Simulation summary

PBEsol predicts that PbGe₃O₈ (Immm) has a cell length a of 6.043 Å, a b-axis lattice constant of 6.399 Å and a cell length c of 6.565 Å.
PBEsol predicts that the (1 0 0) face of dimanganese antimonide (Mn₂Sb) (P4/nmm) (t_film = 7.7 Å) (remark: not the ground state) has an average distance from each atom to its closest neighbor of 2.587 Å, a height difference between the highest and lowest nuclei in the film of 6.466 Å and a shortest interatomic distance d_min of 2.560 Å.
PBE+D3(BJ) gives Sr2Al3InS8 (Pm) (remark: doubtful) a harmonic average of the effective mass of holes over crystal directions of 0.958 m_0.
r²SCAN+rVV10 predicts that an isolated sheet of ordered SnS₁.₅Se₀.₅ (Cm) (layer number N = 1) has a harmonic average of the effective mass of holes over crystal directions of 0.466 m_0.
PBEsol gives a neutral Fe vacancy in FeNiB2 (P21/m) (32-atom cell) an average outward breathing displacement of the defect's nearest neighbours of 0.008 Å and a largest displacement of a host atom of 0.067 Å.
PBE predicts that the point defect Ga(Co) in costibite cobalt sulfoantimonide (1 out of 8) (remark: doubtful: it includes the strain energy of another functional's geometry) has a substitution energy E_sub of 1.25 eV.
PBEsol predicts that the (11-20) surface of GaAlBi2 (P3m1) (6.7 Å film) has an E_surf of 0.40 J/m2.
r²SCANh predicts that B-tantalum(V) oxide (C2/c) has a computed widest band gap in the vicinity of the Fermi level of 4.442 eV and a computed HOMO-LUMO gap of 4.442 eV. Experimentally, Ta2O5 (Amm2) has a band gap of 4.0 eV (powder, diffuse reflectance).
PBE+D4 predicts that the neutral point defect V(Al) (6-fold site) in θ-aluminium oxide (C2/m) (calculated in a cell of 30 atoms) has a cell spin magnetic moment of 3 μB and a largest on-site spin moment of 0.432 μB.
PBEsol predicts that an α-lithium metaaluminate(11-20) slab (t_film = 4.2 Å) has a CBM depth below vacuum of 2.83 eV.
PBEsol+D3(BJ) predicts that a HT-clinoenstatite magnesium metasilicate(0 0 1) slab (t_film = 9.9 Å) has a CBM depth below vacuum of 3.36 eV.
PBE gives SnRbCsBr₄Cl₂ (I-4m2) (remark: doubtful) a harmonic average of the effective mass of holes over crystal directions of 1.281 m_0.
HSE06@PBE gives LaLi₃CS (P3m1) (remark: doubtful: the step to a band edge, which was taken from another method's bands, may not hold here) a computed band gap E_g of 2.54 eV.
LDA gives the (010) surface of Ga2AlAs2Sb (Cm) (8.4 Å film) a CBM depth below vacuum of 4.09 eV.
PBE0@PBE gives a sheet of In2Sb2S3Te3 (Cm) (1 layer) a computed minimum direct band gap of 1.306 eV.
PBEsol gives the (0 1 0) face of molybdenum digermanide (MoGe₂) (Pnma) (t_film = 5.2 Å) (remark: doubtful: it includes the strain energy of another functional's geometry) an E_surf of 1.93 J/m2.
rSCAN predicts that VLi₆Cl₈ Suzuki phase has a computed band gap E_g of 2.52 eV.
revPBE+D3 predicts that an AuNaSe(11-20) slab (P6₃/mmc) (t_film = 6.6 Å) has an IP of 4.83 eV.
BLYP gives CuAuLa₂Se₄ (Pma2) a computed band gap E_g of 1.11 eV.
PBEsol predicts that GeSc₂SeTe₃ (Imm2) has a cell length a of 5.714 Å, a b-axis lattice constant of 5.802 Å, a cell length c of 11.24 Å, a mass per unit volume of 5.564 g/cc, an average distance from each atom to its closest neighbor of 2.758 Å and a shortest interatomic distance d_min of 2.594 Å.
EAM (force field) predicts that Cu₂Ni₃Co₂ (R3m) has an incompressibility of 155 GPa.
PW91 gives Pt3Al (P4/mbm) a mean density of states in a window of roughly ±0.4 eV centred on E_F of 0.540 states/eV per atom.
PBE gives the point defect Ta(Ti) in MnTi₃O₈ (P6₃mc) (1 out of 6) a cell length a of 5.992 Å, a cell length c of 9.069 Å, an average distance from the impurity site to the 6 nearest atoms of 2.006 Å and a relative change in volume per atom of 4.377 %.
LDA gives W₂Nb₂Se₇Te (Cm) (remark: doubtful: it includes the strain energy of another functional's geometry) an E_f of -0.67 eV/atom.
r2SCAN gives Pt₆SiGe₂ (P-6) a mean density of states in a window of roughly ±0.4 eV centred on E_F of 0.211 states/eV per atom.
PBEsol predicts that Fe₂Li₂PAs (P4mm) has a mean density of states in a window of roughly ±0.4 eV centred on E_F of 0.537 states/eV per atom.
r2SCAN gives the point defect Ti(Hf) in Hf₂CO (R-3m) (1 out of 14) a cell length a of 3.233 Å, a cell length c of 16.01 Å, an average distance from the impurity site to the 6 nearest atoms of 2.286 Å and a relative change in volume per atom of -1.050 %.
BLYP predicts that a corundum-type gallia(0001) slab (t_film = 4.5 Å) has an IP of 6.00 eV.
PBEsol predicts that SnTiS₄ (P2/m) has a computed band gap E_g of 0.00 eV.
r2SCAN predicts that O substituting for N (site 4 of 4) in Ta3Mo3N4 (P4mm) (12.5% O) has a mean density of states in a window of roughly ±0.4 eV centred on E_F of 0.310 states/eV per atom.
PBE gives the (11-20) surface of NiSe (R3m) (4.9 Å film) a work function of 4.84 eV.
PBE predicts that NiCoSi₄ (P4/mmm) (remark: doubtful: it includes the strain energy of another functional's geometry) has an E_f of -0.43 eV/atom.